AgMg2GaS4 in Pmn2_1, Au_Ag defect, 1 out of 4 by PBE0@PBE => computed widest gap near the Fermi level 3.756 eV, computed gap between filled and empty levels 3.756 eV
chromic sulfide in R-3, B_i (q = 0) defect, calculated in a cell of 30 atoms by PBE0 => computed widest gap near the Fermi level 0.929 eV, computed gap between filled and empty levels 0.929 eV, largest spin moment on one atom 3.138 μB [observed: undoped Cr2S3 (R-3): band gap 0.98 eV (powder, UV-Vis absorption)]